Formula; Symmetry; Case; Functional; Remark; Result; measured
K2PdC2; P-3m1, no. 164; -; HSE06@PBE; -; calculated minimum direct band gap 2.331 eV; smallest direct gap 2.55 eV (powder, diffuse reflectance)
cubic ZrN; -; -; PBE; -; "near-Fermi-level density of states (DOS, window half-width ≈ 0.2 eV) 0.341 states/eV per atom; average Fermi velocity 10.00 10⁵ m/s"; -
HfZn3; Fm-3m, no. 225; -; r²SCAN; -; mean atomic volume 15.7 A^3/atom; -
LuAuGe; P63mc, no. 186; (0001) biaxial strain, ε = +3%; PBEsol; -; "c-axis resistivity–mean free path product 105.9 10⁻¹⁶ Ω m²; strain energy per atom 25.39 meV per atom; average in-plane normal stress (+ tensile, − compressive) 6.657 GPa"; -
zinc-blende InP; F-43m; +2% biaxial strain in the (111) plane; PBEsol; without LO-TO splitting; top zone-centre optical mode 289 cm-1; unstrained InP (zinc blende, F-43m): highest zone-centre phonon 302 cm⁻¹ (confocal micro-Raman)
rock-salt NaCl; Fm-3m, no. 225; -; GW (G₀W₀@PBE); -; calculated band-gap energy 8.09 eV; band gap 8.97 eV
tetragonal GeO2; -; (100) biaxial strain, ε = +4.5%; rigid-ion Morse (force field); -; mean atomic volume 9.9 A^3/atom; unstrained GeO2 (P42/mnm): volume 9.21 Å³/atom (diffraction)
half-Heusler ScNiBi; -; -; PBEsol; without LO-TO splitting; top zone-centre optical mode 224 cm-1; -
rock-salt TiN; Fm-3m; +1% biaxial strain in the (110) plane; r²SCAN; -; "near-Fermi-level density of states (DOS, window half-width ≈ 0.2 eV) 0.418 states/eV per atom; average Fermi velocity 7.118 10⁵ m/s; Drude plasma energy ħω_p averaged over directions 7.759 eV; (ρλ)_avg over directions 6.080 10⁻¹⁶ Ω m²; strain energy per atom 3.530 meV per atom; average in-plane normal stress (+ tensile, − compressive) 5.980 GPa"; unstrained TiN (Fm-3m): plasma energy 7 eV
wurtzite AlN; P63mc; -1% biaxial strain in the (0001) plane; PBEsol; -; "elastic tensor component C33 386.4 GPa; elastic tensor component C44 106.8 GPa; strain energy per atom 3.085 meV per atom; average in-plane normal stress (+ tensile, − compressive) -4.716 GPa; Poisson's ratio (Hill) 0.263; polycrystalline longitudinal elastic wave velocity v_l 10.66 km s⁻¹"; "unstrained AlN (P63mc): Poisson's ratio 0.24 (ceramic, substrate material), longitudinal speed of sound 11 km/s; unstrained AlN (wurtzite, P63mc): C33 390 GPa (300 K), C44 125 GPa (298 K)"
NaN3; R-3m; -; PBEsol+D3(BJ); -; electron effective mass 1.50 m_e; -
VNb2N3; P-6m2, no. 187; -; LDA; -; near-Fermi-level density of states (DOS, window half-width ≈ 0.2 eV) 0.151 states/eV per atom; -
InAlN2; P3m1, no. 156; -; PET-OMAD-S (machine-learned potential); -; mean atomic volume 12.9 A^3/atom; -
NiAs-type ScTe; P63/mmc; +1.2% uniaxial strain along [0001]; PBE; -; mean atomic volume 25.8 A^3/atom; -
NaLi3Te2; Pn-3m; -; PET-OMAD-S (machine-learned potential); -; mean atomic volume 25.2 A^3/atom; -
Ti2CN; P4/nmm; 2 + 2 superlattice; PBEsol; -; "phonon-limited basal-plane resistivity at 300 K 12.73 μΩ-cm; c-axis ρ_e-ph at 300 K 25.40 μΩ-cm; e-ph coupling constant 0.389; conduction-electron mean free path at 300 K 8.415 nm"; -